DFT results

With PBEsol, we obtain for CsLi2CuS2 in P-6m2 an average volume per atom of 22 A^3/atom.
With r²SCAN+rVV10, we obtain for AgCu3O2 in No. 166 an average volume per atom of 14 A^3/atom.
Calculations on GeHf3O8 in No. 115 with MACE-MPA-0+D3(BJ) (machine-learned potential) yield an average volume per atom of 28 A^3/atom.
Calculations on thallium lead iodide (TlPbI3) in No. 63 with WC yield an average volume per atom of 40 A^3/atom. Experiment gives TlPbI3 (Cmcm) a volume of 40.81 Å³/atom (diffraction).
Calculations on Al2PSb in No. 160 (pressurized to 2 GPa) with PBEsol yield an average volume per atom of 24 A^3/atom.
With PET-OMat-S (machine-learned potential), we obtain for zircon-type ScPO4 in I41/amd an average volume per atom of 11 A^3/atom. In the lab, ScPO4 (I41/amd) shows a volume of 10.50 Å³/atom (diffraction).
Calculations on WMoS3Se in No. 156 (pressurized to 1 GPa) with rev-vdW-DF2 yield an average volume per atom of 18 A^3/atom.
With PET-MAD-S 1.6 (machine-learned potential), we obtain for calcium hydride (CaH2) in No. 225 an average volume per atom of 13 A^3/atom. In experiments on CaH2 (Pnma), the volume is 11.98 Å³/atom (diffraction).
Calculations on Ni4SiGe3 in No. 31 (-3% [001] uniaxial strain) with LDA yield an average volume per atom of 12 A^3/atom.
With PBEsol, we obtain for In3AlP3As in No. 39 (-1% [010] uniaxial strain) an average volume per atom of 24 A^3/atom.
With PET-OMat-S (machine-learned potential), we obtain for Ga2AlNP2 in Imm2 an average volume per atom of 17 A^3/atom.
Calculations on HfTiS4 in P-3m1 (+2% biaxial strain in the (0001) plane) with LDA yield an average volume per atom of 20 A^3/atom.
Calculations on Li2ZrWO6 in No. 146 (biaxially strained by -3% in the (0001) plane) with SevenNet-0+D3(BJ) (machine-learned potential) yield an average volume per atom of 11 A^3/atom.
Calculations on Ti2Nb5 in No. 12 (biaxially strained by +1% in the (001) plane) with MACE-MPA-0 (machine-learned potential) yield an average volume per atom of 18 A^3/atom.
With PBE+U, we obtain for CuCrPbO4 in No. 12 an average volume per atom of 14 A^3/atom.
Calculations on cubic aluminum nitride in No. 216 (biaxially strained by +0.75% in the (111) plane) with PET-MAD-S 1.6 (machine-learned potential) yield an average volume per atom of 11 A^3/atom. When unstrained AlN (P63mc) is measured, the volume is 10.43 Å³/atom (diffraction).
With PET-OMat-S+D3(BJ) (machine-learned potential), we obtain for Bi3TeSe2 in No. 164 (biaxially strained by +1.5% in the (0001) plane) an average volume per atom of 31 A^3/atom.
With PBEsol, we obtain for MoAlN2 in No. 123 an average volume per atom of 9 A^3/atom.
Calculations on In2Si3O9 in No. 193 with MACE-MPA-0 (machine-learned potential) yield an average volume per atom of 13 A^3/atom.
Calculations on magnesium aluminate (MgAl2O4) in No. 139 with PBEsol yield an average volume per atom of 10 A^3/atom. In the lab, MgAl2O4 (Fd-3m) shows a volume of 9.42 Å³/atom (diffraction).
With PET-OMAD-S+D3(BJ) (machine-learned potential), we obtain for rutile magnesium fluoride in No. 136 an average volume per atom of 11 A^3/atom. When it is measured, the volume is 10.73 Å³/atom (diffraction).
With r2SCAN, we obtain for bcc cesium an average volume per atom of 123 A^3/atom. In experiments on it, the volume is 111.66 Å³/atom (78 K, diffraction).
Calculations on SrSn3O4 in No. 8 with rev-vdW-DF2 yield an average volume per atom of 18 A^3/atom.
With rev-vdW-DF2, we obtain for Ni in Fm-3m an average volume per atom of 11 A^3/atom. Experiment gives it a volume of 10.94 Å³/atom (293 K, diffraction).